First-principles data

compound	space group	method	remark	result	experimental value
Li2PrZnSb2	No. 156	r2SCAN+rVV10	-	formation energy from the elements -0.8 eV per atom	-
hexagonal perovskite RbCoCl3	P63/mmc	r2SCAN+U	-	formation energy from the elements -1.6 eV per atom	-
BaCuB2O5	No. 47	r2SCAN meta-GGA	-	formation energy from the elements -2.4 eV per atom	-
CrAsS4	No. 12	DFT (PBE)	-	volume per atom 25 Å³/atom	-
GdPt4In	F-43m	r2SCAN meta-GGA	the magnetic order is undecided	largest atom-resolved magnetic moment 7.04 μ_B; saturation magnetisation μ_0M_s 0.75 T; absolute value of the spin polarization at EF 7 %; E(lowest non-FM order) − E(FM) 0.0 meV per magnetic atom	-
WF3	No. 167	r2SCAN+U	-	volume per atom 14 Å³/atom	-
K2Be5H12	No. 5	r2SCAN meta-GGA	-	ρ 1.12 g cm⁻³; energy above the convex hull of competing phases 19 meV per atom; energy of cohesion 2.74 eV per atom	-
PbS	No. 194	r2SCAN+rVV10	-	ρ 7.60 g cm⁻³; energy above the convex hull of competing phases 89 meV per atom; energy of cohesion 3.67 eV per atom	PbS (Fm-3m): cohesive energy 574.2 kJ/mol (298.15 K, atomisation enthalpy at 298 K); PbS (galena, Fm-3m): density 7.6 g/cm³
SnCl2	Amm2	optB86b-vdW	-	magnetic moment per atom 0.0 μB per atom	-
MnRhAs	No. 189	r2SCAN+rVV10	-	volume per atom 15 Å³/atom	volume 15.02 Å³/atom (diffraction)
ScNbAl4	No. 216	r2SCAN meta-GGA	-	volume per atom 17 Å³/atom	-
HfCo2Be	No. 225	r2SCAN meta-GGA	-	ρ 10.48 g cm⁻³; energy of cohesion 5.09 eV per atom; density of states at the Fermi level 0.12 per eV per atom	-